- orthorhombic PtPdSi (Pnma), point defect Au_Pd, 1-in-8 replacement: r²SCAN lattice constant a 6.521 Å, lattice constant b 3.742 Å, lattice constant c 7.199 Å, mean distance from the doped site to its 13 nearest neighbours 2.877 Å, change in volume per atom 0.928 %
- Ti4C3As (P63/mmc): PBEsol density of states within about 0.4 eV of the Fermi level 0.362 states/eV per atom, shear modulus (Hill average) 119.0 GPa, Young's modulus (Hill average) 300.9 GPa, elastic constant C11 335.4 GPa, elastic constant C12 149.3 GPa, elastic constant C13 151.1 GPa
- hexagonal Ti4AuSiN2 (P-6m2): r²SCAN lattice constant a 3.010 Å, lattice constant c 13.10 Å
- rhombohedral BaMg2Ag2Ga2 (R-3m), point defect Zn_Ga, 1-in-8 replacement: HSE06 density of states within about 0.4 eV of the Fermi level 0.435 states/eV per atom
- tetragonal ordered Hf0.8Ti0.2Zn(101) (P4/mmm), 6.3 Å thick layer: PBEsol surface energy 2.16 J/m2
- B1 SrO: SevenNet-0 (machine-learned potential) volume 17.7 Å³/atom [experiment: volume = 17.19 Å³/atom (298 K, diffraction)]
- Mg2C3 (C2/m), (100) surface, 9.3 Å film: HSE06 surface energy 1.72 J/m2
- orthorhombic ordered Sn0.125Ge0.875Se0.875Te0.125 (Pmm2), point defect V_Se⁰ (site 3 of 5), 32-atom simulation cell: LDA net spin moment of the cell 0.000 μB, largest spin moment on one atom 0.000 μB
- delta-Al3Ni2 (P-3m1), point defect Mo_Ni, 1-in-12 replacement: mBEEF density of states within about 0.4 eV of the Fermi level 0.373 states/eV per atom
- orthorhombic Fe4Co(010) (Fmmm), 4.0 Å thick layer: MEAM (force field) surface energy 2.30 J/m2
- hexagonal ordered Sn0.5Ge0.5(0001) (P63/mmc), 21.2 Å thick hydrogen-passivated film: HSE06 calculated band gap 0.32 eV
- ScTiSnN (P63mc), (11-20) surface, 7.9 Å film: GAM work function 3.34 eV